First-principles data

PET-MAD-S 1.6 (machine-learned potential) gives Mg3S2Se (space group I-4m2) a mean lattice thermal conductivity at 300 K of 18.42 W/(m K), a lattice thermal conductivity across the c axis at 300 K of 21.20 W/(m K) and a mean lattice thermal conductivity at 300 K with a single isotope of each element of 19.59 W/(m K).

PET-MAD-S 1.6+D3(BJ) (machine-learned potential) gives frankdicksonite (barium difluoride) a mean lattice thermal conductivity at 300 K of 9.347 W/(m K) and a mean lattice thermal conductivity at 300 K with a single isotope of each element of 9.375 W/(m K). In the lab, it shows a thermal conductivity of 0.109 W/(cm K) (single crystal, 305 K).

PET-OMat-S (machine-learned potential) gives cubic boron monoarsenide a mean lattice thermal conductivity at 300 K of 1020 W/(m K) and a mean lattice thermal conductivity at 300 K with a single isotope of each element of 1149 W/(m K). Experimentally, it has a thermal conductivity of 1200 W/(m K) (300 K).

PET-OMat-S (machine-learned potential) gives zinc-blende beryllium selenide (at p = 6 GPa) a mean lattice thermal conductivity at 300 K of 133.3 W/(m K) and a mean lattice thermal conductivity at 300 K with a single isotope of each element of 311.7 W/(m K).

PET-MAD-S 1.6 (machine-learned potential) predicts that zinc-blende gallium monoarsenide (space group F-43m) has a mean lattice thermal conductivity at 300 K of 37.66 W/(m K) and a mean lattice thermal conductivity at 300 K with a single isotope of each element of 38.53 W/(m K). In experiments on it, the thermal conductivity is 0.45 W/(cm K) (zincblende).

PET-OMat-S (machine-learned potential) predicts that zinc-blende AlAs (space group F-43m) has a mean lattice thermal conductivity at 300 K of 73.81 W/(m K) and a mean lattice thermal conductivity at 300 K with a single isotope of each element of 73.81 W/(m K). When AlAs (F-43m) is measured, the thermal conductivity is 91 W/(m K) (zincblende, 298 K).

PET-OMAD-S (machine-learned potential) predicts that ordered Sc0.25In0.75N (space group P3m1) has a mean lattice thermal conductivity at 300 K of 54.36 W/(m K), a lattice thermal conductivity across the c axis at 300 K of 65.01 W/(m K), a lattice thermal conductivity along the c axis at 300 K of 33.06 W/(m K) and a mean lattice thermal conductivity at 300 K with a single isotope of each element of 54.66 W/(m K).

PET-OMAD-S (machine-learned potential) gives RbLaSe2 (space group R-3m) a mean lattice thermal conductivity at 300 K of 1.911 W/(m K), a lattice thermal conductivity across the c axis at 300 K of 2.014 W/(m K), a lattice thermal conductivity along the c axis at 300 K of 1.706 W/(m K) and a mean lattice thermal conductivity at 300 K with a single isotope of each element of 1.923 W/(m K).